DFT results

When unstrained ZrGeO4 (I41/a) is measured, the highest zone-centre phonon is 802 cm⁻¹ (powder, Raman spectroscopy). We ran rigid-ion Morse (force field) on tetragonal zirconium germanate [I4<sub>1</sub>/a] (biaxially strained by +1.5% in the (001) plane, cell otherwise fixed) (remark: without LO-TO splitting) and found that its maximum zone-center phonon frequency (no LO-TO splitting) is 863 cm^-1.
We ran RS-DDH on orthorhombic Mn<sub>2</sub>Fr<sub>2</sub>BrCl<sub>5</sub> [Amm2] (+2.4% [100] uniaxial strain) (remark: not the ground state) and found that its magnetization M is 1.0 Bohr magnetons per atom.
We ran DFT-r2SCAN on K2AgRhH6 [P-3m1] (remark: doubtful) and found that its harmonic average of the effective mass of holes over crystal directions is 1.235 m₀.
We ran DFT-HSE06 on tetragonal Al<sub>2</sub>InLaN<sub>4</sub> [I-4] (constrained to the YInAl<sub>2</sub>N<sub>4</sub> lattice) and found that its calculated lowest direct bandgap is 2.640 eV.